Sr2Ag2ZrS5 (C2/m, #12), neutral Ag monovacancy, calculated in a cell of 30 atoms | r²SCAN | mean radial shift ⟨Δr⟩ of the defect's first neighbours (negative if inward) -0.056 Å | greatest distance moved by any host atom 0.219 Å
orthorhombic PbO | rev-vdW-DF2 | atomic volume 19.6 A^3/atom; vs experimental value: volume 19.08 Å³/atom (diffraction)